Calculated properties

LDA run on Ca6ZrSe8 (space group Fm-3m), neutral vacancy on the Se sublattice (5-fold site), supercell size: 30 atoms finished: largest spin moment on one atom = 0.000 μB
HSE06 run on Ba2SrIrO6 (space group C2/m) finished: largest spin moment on one atom = 1.717 μB
PBEsol run on Co2B2O5 (space group P-1) finished: largest spin moment on one atom = 2.538 μB
PBEsol+U run on uranous silicate (space group I41/a) finished: largest spin moment on one atom = 2.054 μB
AM05 run on RbKZnGe (space group Amm2), neutral vacancy on the Zn sublattice, supercell size: 32 atoms finished: largest spin moment on one atom = 0.000 μB
PBEsol run on rock-salt neodymium monophosphide (remark: doubtful) finished: largest spin moment on one atom = 2.998 μB; vs expt.: ordered moment = 1.83 μB (for Nd, by neutron diffraction, on a powder)
r2SCAN+D3(BJ)-ATM run on VNbO4 (space group C2/c) finished: largest spin moment on one atom = 1.524 μB
r2SCAN run on FeSb2O6 (space group P42/mnm), (100) surface, 9.4 Å film (remark: doubtful: the result may have an error that comes from the set-up or the analysis) finished: largest spin moment on one atom = 3.768 μB
r2SCAN+rVV10 run on SrNi2ZnF8 (space group Cmmm) finished: largest spin moment on one atom = 1.758 μB
HSE06 run on silver iron oxide(001) surface (space group C2/c), 5.0-Å-thick slab (remark: doubtful: the run may have ended in a false, metastable or unconverged electronic or spin state) finished: largest spin moment on one atom = 2.618 μB
HSE06 run on RbCr5S8 (space group C2/m) finished: largest spin moment on one atom = 3.044 μB
vdW-DF-cx run on Mg3CdSn2O8 (space group C2/m), Nb substituting for Sn, 1 in 4 (remark: doubtful: differences from other cells or methods may come from unequal k-meshes, smearings or other settings) finished: largest spin moment on one atom = 0.673 μB
r2SCAN run on Cs2MnCl6(110) surface (space group Fm-3m), 14.3-Å-thick slab finished: largest spin moment on one atom = 3.010 μB
HISS run on TiVO4(010) surface (space group P21/m), 5.5-Å-thick slab finished: largest spin moment on one atom = 0.827 μB
r2SCAN run on CaSnO3 (space group R-3), Ru substituting for Sn, 1 in 8 (remark: doubtful) finished: largest spin moment on one atom = 1.337 μB
LDA run on In6NP5 (space group P3m1), Si incorporated on the N sublattice, 1 of 4 replaced finished: largest spin moment on one atom = 0.324 μB
PBEsol run on CrAsO4 (space group Pnma) finished: largest spin moment on one atom = 2.462 μB
PBEsol+U+SOC run on CmO2 (space group Fm-3m) finished: largest spin moment on one atom = 6.164 μB, largest orbital moment on one atom, in size = 0.329 μB
HSE06 run on Ti2VO6 (space group Pnnm) finished: largest spin moment on one atom = 0.816 μB
LDA run on MgVO3 (space group Cmcm) finished: largest spin moment on one atom = 1.108 μB
LDA run on MoTlOI4 (space group C2), sheet, 3 layers (remark: not the ground state) finished: largest spin moment on one atom = 0.624 μB
PBEsol run on CeY3S6 (space group P21/m), (010) surface, 5.9 Å film finished: largest spin moment on one atom = 0.855 μB
r2SCAN run on monoclinic zirconium(IV) oxide (space group P21/c), Ga incorporated on the Zr sublattice, 1 of 8 replaced finished: largest spin moment on one atom = 0.613 μB
r2SCAN run on GdCuO2, (11-20)-oriented slab, thickness ≈ 7 Å, indices referred to the ordered cell finished: largest spin moment on one atom = 6.895 μB